First-principles data

When rhombohedral PbSnS<sub>2</sub> [R-3m] (ε<sub>biax</sub> = +0.5% in the (0001) plane) is calculated with mBJ, the calculated energy band gap is 0.47 eV. Experimentally, unstrained PbSnS2 (Pnma) has an optical gap of 1.05 eV. When cubic YPd<sub>2</sub>Zn [Fm-3m] is calculated with r²SCAN, the calculated energy band gap is 0.00 eV. When Ruddlesden-Popper Sr<sub>2</sub>TiO<sub>4</sub> (shear strain of +2.25% between the [001] and [110] directions) is calculated with DFT-LDA, the calculated energy band gap is 1.96 eV. As measured, unstrained Sr2TiO4 (I4/mmm) has a band gap of 3.52 eV (powder, 295 K, diffuse reflectance). When tetragonal BaSrNi<sub>2</sub>Si<sub>2</sub> [P4mm] (lattice fixed to that of BaCaNi<sub>2</sub>Si<sub>2</sub>) is calculated with HSE, the calculated energy band gap is 0.00 eV. We ran rVV10 on trigonal HfNb<sub>2</sub>Au<sub>9</sub> [P-3m1] and found that its calculated energy band gap is 0.00 eV. When ThCdNAs [R-3m] is calculated with revPBE0+SOC, the calculated energy band gap is 1.58 eV. When Sr2GeO4 [I4/mmm] is calculated with GLLB-SC, the calculated energy band gap is 5.19 eV. When rhombohedral Ba<sub>2</sub>BiSbO<sub>6</sub> [R-3] is calculated with DD-RSH-CAM, the calculated energy band gap is 3.72 eV. We ran GGA-PBEsol on monoclinic Rb<sub>2</sub>NaRhI<sub>4</sub>Br<sub>2</sub> [C2/m] (under 2 GPa) and found that its calculated energy band gap is 1.02 eV. We ran HSE03 on hexagonal BaGeP [P-6m2] and found that its calculated energy band gap is 0.00 eV. When MgSnPAs [R3m] (on the lattice of CdSnPAs) is calculated with DFT-LDA, the calculated energy band gap is 0.00 eV. We ran WC on monoclinic PdPt [C2/m] and found that its calculated energy band gap is 0.00 eV.